HSE06@PBE predicts that zinc-blende CdS (F-43m) has a calculated minimum direct band gap of 1.986 eV. In the lab, CdS (F-43m) shows a band gap of 2.4 eV (zincblende, 300 K, direct). optB88-vdW gives hexagonal AlB<sub>4</sub>Ga<sub>3</sub>N<sub>4</sub>P<sub>4</sub> (P-6m2, #187) (biaxially strained by +1% in the (0001) plane) a calculated minimum direct band gap of 0.506 eV. DFT (PBEsol) predicts that ZrTiO4 (Pc) has a calculated minimum direct band gap of 2.939 eV. Experiment gives ZrTiO4 (alloy, Pbcn) a band gap of 3.65 eV (diffuse reflectance at room temperature). hybrid DFT (HSE06) gives monoclinic Ge<sub>2</sub>Si<sub>5</sub> (Cm, #8) a calculated minimum direct band gap of 1.287 eV.